* Co2FeAl (Cmcm): MACE-MPA-0 (machine-learned potential) volume per atom 12 Å3/atom
* ThAu (Cmcm): MACE-MPA-0 (machine-learned potential) ΔEf -0.6 eV atom⁻¹
* Ir, at p = 15 GPa: r²SCAN volume per atom 14 Å3/atom; vs experimental value: Ir (Fm-3m) at ambient pressure: volume = 14.15 Å³/atom (diffraction)
* Cs2Rb2Cl3Br (P4mm), -0.8% (100) biaxial strain: B3LYP calculated Eg (direct) 6.182 eV